Simulation summary

* Nb3HfO8 in Pmmm, on the lattice of Nb3VO8: GGA-PBEsol average DOS within approximately ±0.4 eV of the Fermi level 0.422 states/eV per atom
* Ge3Si6C5 in R3m, at 2 GPa: rev-vdW-DF2 average DOS within approximately ±0.4 eV of the Fermi level 0.262 states/eV per atom
* Hf3TaSiGe in Ama2: r²SCAN average DOS within approximately ±0.4 eV of the Fermi level 0.387 states/eV per atom, E − E(C2 ordering) -1.303 meV per atom
* Mo3 Ni2 O8 in P6$_3$mc, ε_[0001] = -1%, uniaxial: SOGGA (remark: doubtful: a label or description may not fit the structure that was computed) average DOS within approximately ±0.4 eV of the Fermi level 0.408 states/eV per atom, spin polarization near the Fermi level -37.66 %, largest atomic spin magnetic moment 1.470 Bohr magnetons [measured: unstrained Mo3 Ni2 O8 (hexagonal, polar honeycomb M2Mo3O8 type, P63mc): ordered moment = 1.47 μB (single crystal, for Ni, 2 K, single-crystal neutron diffraction)]
* Ag2 Au2 Bi1 Sn1 in Cmcm: r²SCAN average DOS within approximately ±0.4 eV of the Fermi level 0.344 states/eV per atom
* NbCoNiAl in P4/nmm: PBEsol+SOC average DOS within approximately ±0.4 eV of the Fermi level 0.728 states/eV per atom, maximum absolute local orbital moment 0.042 Bohr magnetons, E − E(F$\bar{4}$3m ordering) -18.84 meV per atom
* AlGa3Sn4S4 in Pm, at 1.5 GPa: HSEsol (remark: doubtful: the cells may differ in a second way, such as a distortion that only some of them made, so their differences needn't come from the stated change) average DOS within approximately ±0.4 eV of the Fermi level 0.261 states/eV per atom
* Ni3 Pd3 Pt2 in R3m, spin polarization neglected: LDA average DOS within approximately ±0.4 eV of the Fermi level 1.966 states/eV per atom
* Ca8Pd6CuAg in Fmm2, -1.5% biaxial strain in the (100) plane: r²SCAN average DOS within approximately ±0.4 eV of the Fermi level 0.354 states/eV per atom, energy difference ΔE with respect to the unstrained lattice 3.169 meV per atom, average in-plane stress (tensile positive) -1.287 GPa
* Al1 O3 Ti1 in Pnma, +4.5% (001) biaxial strain: SCAN average DOS within approximately ±0.4 eV of the Fermi level 0.240 states/eV per atom, spin polarization near the Fermi level 99.86 %, largest atomic spin magnetic moment 0.952 Bohr magnetons
* As1 Mn1 Mo1 in P$\bar{4}$3m: HSE average DOS within approximately ±0.4 eV of the Fermi level 0.192 states/eV per atom
* Bi1 Gd1 Pd1 in P4/nmm: GGA-PBEsol average DOS within approximately ±0.4 eV of the Fermi level 0.797 states/eV per atom, spin polarization near the Fermi level -29.54 %, largest atomic spin magnetic moment 6.866 Bohr magnetons, E − E(F$\bar{4}$3m ordering) 486.9 meV per atom